Calculated properties

Q: What does HSE06+D3 give for Cd5(SH)2S3BrCl [Cm]?
A: The computed minimum direct band gap is 2.65 eV, the computed SOC-corrected band gap is 2.64 eV, the crystallographic density Dx is 4.25 g cm⁻³ and the energy above the lowest-energy combination of other phases is 28 meV/atom.

Q: What does DFT-HSE06 give for LiCuAl2S4 [P2_1]?
A: The computed minimum direct band gap is 3.82 eV.

Q: What does DFT-HSE06 give for CdRh2S4 [Fd-3m]?
A: The computed minimum direct band gap is 2.12 eV and the computed SOC-corrected band gap is 1.95 eV.

Q: What does DFT-HSE06 give for Rb6PbBr8 [R-3]?
A: The computed minimum direct band gap is 4.99 eV and the computed SOC-corrected band gap is 4.10 eV.

Task: estimate the DFT-HSE06 result for Ba2InBi2F [P2_12_12_1].
Answer: computed minimum direct band gap 1.06 eV and computed SOC-corrected band gap 0.50 eV

Task: estimate the DFT-HSE06 result for NaSr4GeSe4 [P-4].
Answer: computed minimum direct band gap 1.61 eV and computed SOC-corrected band gap 1.20 eV

Q: What does HSEsol give for ordered Mg0.5Cd0.5Te [I-42d]?
A: The computed minimum direct band gap is 2.38 eV, the computed SOC-corrected band gap is 2.09 eV, the crystallographic density Dx is 4.85 g cm⁻³ and the energy above the lowest-energy combination of other phases is 3 meV/atom.

Q: What does DFT-HSE06 give for MoO3 [C2]?
A: The computed minimum direct band gap is 4.04 eV.
Experimentally, MoO3 (orthorhombic alpha-MoO3, Pnma) has a smallest direct gap of 3.2 eV (nanostructure, diffuse reflectance spectroscopy).